## Sr2Nb2O7 (Cmc21)
r2SCAN meta-GGA results
volume: 14 Å³/atom
measured: volume = 13.58 Å³/atom (diffraction)

## Sr2CoAl (R3m)
DFT-LDA results
density of states within about 0.2 eV of the Fermi level: 0.870 states/eV per atom
mean Fermi velocity: 2.923 10⁵ m/s

## W₂Ru₅ (R3̄m), ε_biax = +1.2% in the (0001) plane
DFT (PBEsol) results
density of states within about 0.2 eV of the Fermi level: 1.132 states/eV per atom
energy relative to the unstrained cell: 7.972 meV/atom
mean in-plane stress, positive in tension: 7.258 GPa

## NaLaO2 (I41/amd)
MACE-MPA-0 (machine-learned potential) results
formation energy: -2.8 eV/atom

## HgSnBi₂ (Pm3̄m)
r2SCAN meta-GGA results
volume: 30 Å³/atom

## NpNi₂Ge₂ (I4/mmm)
PET-OMat-S (machine-learned potential) results
formation energy: -0.4 eV/atom

## MnCu₁₄Al (P4/mmm)
r2SCAN meta-GGA results
density: 8.521 g/cm³
mean distance to the nearest neighbour: 2.534 Å
lattice constant a: 5.125 Å
lattice constant c: 7.209 Å
mean distance from the Al site to its 12 nearest neighbours: 2.572 Å

## LaBiIn2O6 (Pmn21), +0.5% biaxial strain in the (010) plane
HSE06 hybrid DFT results
computed band gap: 4.1 eV

## Co₄Ga₃Pb (R3̄m)
HSE06 hybrid DFT results
volume: 13 Å³/atom

## VWIn (P3m1)
rev-vdW-DF2 results
formation energy: 0.3 eV/atom

## Pb₃STeSe (C2/m)
r2SCANh results
computed smallest direct gap: 1.092 eV

## CsYCdCl6 (P312)
MS1 results
computed smallest direct gap: 4.754 eV

## Cu₂SnTe₃ (Imm2), P = 3 GPa
PET-OMat-S (machine-learned potential) results
volume: 28 Å³/atom

## BeHgSi2As4 (I-4)
SCAN results
computed smallest direct gap: 1.390 eV

## Am2O2BrCl (P4mm), +3% biaxial strain in the (100) plane, other dimensions held
DFT (PBEsol) results
magnetic moment: 2.0 μB/atom

## MnNiAg6 (I4/mmm), at 12 GPa
DFT (PBEsol) results
volume: 14 Å³/atom